First-principles data

CoFe (space group Cm, no. 8), +0.8% uniaxial deformation along [100] | PBEsol | mean atomic volume: 10.9 Å³ per atom; vs measured: unstrained CoFe (Pm-3m): volume = 11.66 Å³/atom (diffraction)
wurtzite BP (space group P63mc), +0.5% biaxial strain in the (0001) plane | GFN1-xTB (tight binding) | mean atomic volume: 12.1 Å³ per atom; vs measured: unstrained BP (F-43m): volume = 11.77 Å³/atom (diffraction)
Al<sub>2</sub>TeS (space group Fmmm, no. 69) | HSE06 | calculated band-gap energy: 0.00 eV
Ga<sub>2</sub>AlAs<sub>3</sub> (space group Imm2, no. 44) | revPBE+D3(BJ) | calculated band-gap energy: 1.09 eV
arsenopyrite iron arsenic sulfide, (100) in-plane biaxial strain of -1% | optB88-vdW (remark: doubtful) | hole effective mass (harmonic mean over directions): 1.404 m_0
AgInClBr (space group Amm2, no. 38) | rev-vdW-DF2 | effective mass of electrons: 0.41 m_0
4H-ZnS (space group P63mc) | vdW-DF-cx | calculated band-gap energy: 2.39 eV; vs measured: band gap = 3.85 eV (4H)
Ga<sub>3</sub>Al<sub>2</sub>Sb<sub>5</sub> (space group Imm2, no. 44) | PBEsol | mean atomic volume: 28.9 Å³ per atom
2H-tungsten diselenide (space group P6<sub>3</sub>/mmc, no. 194), (0001) in-plane biaxial strain of -1% | rev-vdW-DF2 (remark: without LO-TO splitting) | highest optical phonon frequency at Γ: 303 cm-1; vs measured: unstrained WSe2 (P63/mmc): highest zone-centre phonon = 310 cm⁻¹ (resonant Raman scattering)
beta-germanium nitride (space group P6<sub>3</sub>/m, no. 176), (0001) in-plane biaxial strain of +3% | PBE | perpendicular strain ε<sub>⊥</sub> along the (0001) normal: -1.104 %
Mn6CdO8 (space group Fm-3m) | PBE+U | E<sub>form</sub>: -1.68 eV atom⁻¹
SnSi<sub>5</sub>C<sub>6</sub> (space group P3m1, no. 156) | PBE | mean atomic volume: 11.4 Å³ per atom
fluorite-type cobalt disilicide | PBE | C<sub>44</sub>: 86.82 GPa | ν (Hill average): 0.335 | aggregate compressional wave velocity V<sub>P</sub>: 7.336 km/s | transverse wave speed c<sub>T</sub> in a polycrystalline solid: 3.651 km/s | θ<sub>D</sub>^el: 521.0 K; vs measured: C44 = 84 GPa (single crystal, 298 K, ultrasonic), Debye temperature = 520 K (calorimetric, low-temperature specific heat)
Mo<sub>4</sub>SSe<sub>7</sub> (space group Pm, no. 6), (001) in-plane biaxial strain of +0.75% | rev-vdW-DF2 | unit-cell parameter a: 5.731 Å | unit-cell edge length b: 3.310 Å | c: 12.91 Å | ρ: 6.569 g/cc | mean nearest-neighbor separation: 2.512 Å | minimum first-shell distance around Se: 2.539 Å
CaCdBr<sub>4</sub> (space group C2/m, no. 12) | PBE+D3(BJ) | ρ: 4.288 g/cc | mean nearest-neighbor separation: 2.821 Å | unit-cell parameter a: 12.81 Å | unit-cell edge length b: 4.104 Å | c: 7.079 Å | angle between the a and c axes of the conventional cell: 100.7 °
Mg2CdZn2O5 (space group Cm), R3m order with 40% unlike pairs | SevenNet-l3i5 (machine-learned potential) | mean atomic volume: 13.2 Å³ per atom
RuTi (space group Pm-3m, no. 221), with the lattice vectors of RuAl | WC | DOS within ~0.2 eV of E<sub>F</sub>: 0.253 states/eV per atom | average v<sub>F</sub>: 7.870 10⁵ m/s
Ta<sub>3</sub>Nb<sub>5</sub>N<sub>8</sub> (space group Pm, no. 6), at a pressure of 8 GPa | PBEsol | mean atomic volume: 10.2 Å³ per atom
Sc<sub>2</sub>AlRuO<sub>6</sub> (space group R3, no. 146) | SevenNet-0 (machine-learned potential) | E<sub>form</sub>: -2.68 eV atom⁻¹
Al<sub>4</sub>ZrC<sub>4</sub> (space group P-3m1, no. 164) | PBEsol | DOS within ~0.4 eV of E<sub>F</sub>: 0.118 states/eV per atom
ScB5P6 (space group Amm2) | PBE+D3(BJ) | ρ: 2.538 g/cc | mean nearest-neighbor separation: 1.900 Å | unit-cell parameter a: 6.251 Å | unit-cell edge length b: 3.246 Å | c: 18.37 Å | mean distance between the scandium site and the 3 closest atoms: 2.326 Å
Bi<sub>2</sub>SbTe<sub>3</sub> (space group P3m1, no. 156) | PET-OMAD-S+D3(BJ) (machine-learned potential) | lowest Γ-point phonon frequency excluding acoustic modes (imaginary reported as negative): 26.28 cm-1
PbGeI<sub>4</sub> (space group C2/m, no. 12) | PET-OMat-S (machine-learned potential) | lowest Γ-point phonon frequency excluding acoustic modes (imaginary reported as negative): -85.06 cm-1
MnFe<sub>2</sub>Pt<sub>3</sub>Ni<sub>6</sub> (space group Pmm2, no. 25), shear strain of +3% between the [001] and [100] directions | SevenNet-l3i5 (machine-learned potential) | ΔE vs. the undeformed cell: 2.970 meV per atom | τ: 2.573 GPa